Simulation summary

ScNiCoIn [F-43m] / PET-OMat-S (machine-learned potential) / V/N 15.3 Å^3/atom
K3Cu3P2 [R-3m], at a pressure of 1 GPa / PBEsol / V/N 21.8 Å^3/atom [experimental value: K3Cu3P2 (R-3m) at ambient pressure: volume = 23.53 Å³/atom (diffraction)]
B2 NiMn [Pm-3m] / PET-OMat-S (machine-learned potential) / V/N 12.4 Å^3/atom [experimental value: volume = 13.23 Å³/atom (diffraction)]
2H-gallium(II) sulfide / PET-OMat-S+D3(BJ) (machine-learned potential) / V/N 21.3 Å^3/atom [experimental value: volume = 21.57 Å³/atom (diffraction)]
ZrMo2VSi4 [Pmm2] / PET-MAD-S 1.6 (machine-learned potential) / V/N 15.1 Å^3/atom
CoTe5 [P2/m] / r2SCAN (remark: doubtful) / V/N 29.8 Å^3/atom
Pt3Ag2Cu [P-3m1] / HSEsol / V/N 14.8 Å^3/atom
TiTaNbAl9 [Fmm2] / r2SCAN+SOC / V/N 15.7 Å^3/atom
Ca3SrNb2O9 [P-3m1] / PBEsol / V/N 14.8 Å^3/atom
AlB2N3 [P3m1], -1% equibiaxial strain in (11-20) / PET-OMAD-S (machine-learned potential) / V/N 7.3 Å^3/atom
NaLiCdO2 [P3m1] / r2SCAN / V/N 12.4 Å^3/atom
rhombohedral aluminium carbide [R-3m] / r2SCAN0 / V/N 11.3 Å^3/atom [experimental value: volume = 11.42 Å³/atom (diffraction)]
Al4NP2As [Pmm2], +1% uniaxial strain along [001] / GFN1-xTB (tight binding) / V/N 19.0 Å^3/atom
W2AlSi3 [P4mm] / SCAN / V/N 13.7 Å^3/atom
Mg4Cu4As3P [I4mm] / HSE06 / V/N 16.2 Å^3/atom
CoSn2 (cobalt distannide) [I4/mcm], uniaxially strained by +2.4% along [100] / HSE06 / V/N 17.9 Å^3/atom [experimental value: unstrained CoSn2 (I4/mcm): volume = 18.42 Å³/atom (diffraction)]
K2CrO2 [P-3m1] / r2SCAN / V/N 18.9 Å^3/atom
alpha-silver gallium oxide, -1% equibiaxial strain in (0001) / r2SCAN / V/N 11.8 Å^3/atom [experimental value: unstrained AgGaO2 (Pna21): volume = 13.59 Å³/atom (293 K, diffraction)]
LiIrBi2O6 [R3], -3.6% equibiaxial strain in (11-20) / r2SCAN / V/N 12.1 Å^3/atom
B7NAs6 [R3] / GFN1-xTB (tight binding) / V/N 11.8 Å^3/atom
SrAlGaB2O7 [R3], +1.5% equibiaxial strain in (0001) / PBEsol / V/N 14.5 Å^3/atom
AlBPSb [P3m1], +2% equibiaxial strain in (0001) / r2SCAN+D3(BJ) / V/N 19.9 Å^3/atom
RbTaSCl4 [C2], -1% biaxial strain in the (010) plane / PBEsol / V/N 27.3 Å^3/atom
MoNb6In [Pm-3] / SevenNet-0 (machine-learned potential) / V/N 18.5 Å^3/atom
SrMgO2 [P4/nmm] / LDA / V/N 13.2 Å^3/atom
Rb2CrF5 [P4/mmm], +4.5% equibiaxial strain in (001) / HSE03 / V/N 21.0 Å^3/atom [experimental value: unstrained Rb2CrF5 (Pnma): volume = 16.11 Å³/atom (diffraction)]
Sn4S7Se [R3m], at a pressure of 4.5 GPa / r2SCAN / V/N 22.1 Å^3/atom
antiperovskite Ca3SnO, uniaxially strained by -4.5% along [111] / GAM / V/N 22.8 Å^3/atom [experimental value: unstrained Ca3SnO (Pm-3m): volume = 22.59 Å³/atom (diffraction)]
InGa5B2P8 [R3m] / MACE-MPA-0 (machine-learned potential) / V/N 19.2 Å^3/atom
Sc2S3 (scandium sesquisulfide) [C2/m] / HSE06 / V/N 21.2 Å^3/atom
Cs2SrF4 [I4/mmm], +0.5% biaxial strain in the (001) plane / HISS+SOC / V/N 24.2 Å^3/atom
K3F2Br [Immm] / HSE06 / V/N 25.9 Å^3/atom